DFT results

PbSi4C7 (P-6) was studied in HSE06@PBE, where its calculated smallest valence-to-conduction band gap at the same k-point equals 0.733 eV. Within PBE+D3, Al2Ga2B3As7 (I-4m2) (at 2.5 GPa) is found to have a calculated smallest valence-to-conduction band gap at the same k-point of 0.638 eV. Within hybrid DFT (HSE06), In2Sc3N5 (Immm) is found to have a calculated smallest valence-to-conduction band gap at the same k-point of 2.303 eV. Experimentally, InP (F-43m) has a band gap of 1.35 eV (300 K). Within PBE0@PBE, InP is found to have a calculated smallest valence-to-conduction band gap at the same k-point of 1.736 eV. Within HSE06@PBE, PtZrS4 (P2/m) is found to have a calculated smallest valence-to-conduction band gap at the same k-point of 1.769 eV. La2S2Se (P-3m1) was studied in PBE+SOC, where its calculated smallest valence-to-conduction band gap at the same k-point equals 1.831 eV. Within TPSS, Pt3S4Se2 (P-3m1) (remark: doubtful: the gap is so narrow that the bands may be crossed or inverted) is found to have a calculated smallest valence-to-conduction band gap at the same k-point of 0.552 eV. In experiments on unstrained GaInO3 (β-Ga2O3 type, C2/m), the band gap is 3.3 eV (approximate). Within HSE06@PBE, GaInO3 (R3c) (-1.6% biaxial strain in the (11-20) plane) is found to have a calculated smallest valence-to-conduction band gap at the same k-point of 3.474 eV. GeSi2O6 (C2) was studied in DFT (LDA), where its calculated smallest valence-to-conduction band gap at the same k-point equals 4.590 eV. Experiment gives Sr2CaWO6 (double perovskite, P21/c) at ambient pressure a band gap of 3.51 eV (powder, optical gap quoted from earlier work). Sr2CaWO6 (Fm-3m) (at 4 GPa) was studied in HSE06@PBE, where its calculated smallest valence-to-conduction band gap at the same k-point equals 4.771 eV. In experiments on AlF3 (R-3c), the band gap is 11.0 eV (approximate value). Within DFT (PBE), alpha-AlF3 is found to have a calculated smallest valence-to-conduction band gap at the same k-point of 7.555 eV. AlCsH4 (I-4m2) was studied in hybrid DFT (HSE06), where its calculated smallest valence-to-conduction band gap at the same k-point equals 5.632 eV. In experiments on CdZn3Se4 (alloy, F-43m), the band gap is 2.46 eV (film, 15 K, photoluminescence). Within HSE06@PBE, CdZn3Se4 (P-43m) is found to have a calculated smallest valence-to-conduction band gap at the same k-point of 2.030 eV. Within HSE06@PBE, NaPSe2 (C2/m) is found to have a calculated smallest valence-to-conduction band gap at the same k-point of 1.359 eV. In experiments on BaSe (Fm-3m), the smallest direct gap is 3.66 eV (NaCl structure, 2 K, at X). rocksalt BaSe (Fm-3m) was studied in HSEsol, where its calculated smallest valence-to-conduction band gap at the same k-point equals 2.971 eV. Within DFT (r2SCAN), a sheet of BiSbTe3 is found to have a calculated smallest valence-to-conduction band gap at the same k-point of 1.180 eV.